First-principles data

At the DFT-PBE level, Zn$_3$PI$_3$ (space group C222$_1$, #20) shows a volume of 31.2 Å³ per atom.

At the DFT-PBE level, TiPt (space group Cmcm, #63) shows a volume of 16.1 Å³ per atom. When TiPt (Pm-3m) is measured, the volume is 16.26 Å³/atom (diffraction).

According to r2SCAN+U, NaMn$_2$F$_6$ (space group R3, #146) has a volume of 12.9 Å³ per atom.

According to optB86b-vdW, RhOCl (space group Pmmn) has a volume of 16.3 Å³ per atom.

According to r2SCAN+U, Al1 As2 Fe1 O8 (space group No. 47) has a volume of 9.4 Å³ per atom.

According to DFT-PBE, Sr2Sb2Te (space group I4/mmm) has a volume of 34.1 Å³ per atom.

According to DFT-PBE, Na$_2$EuPt$_2$ (space group P-3m1, #164) has a volume of 24.9 Å³ per atom.

According to DFT (r2SCAN), RbBaBr$_3$ (space group Pnma, #62) has a volume of 38.8 Å³ per atom.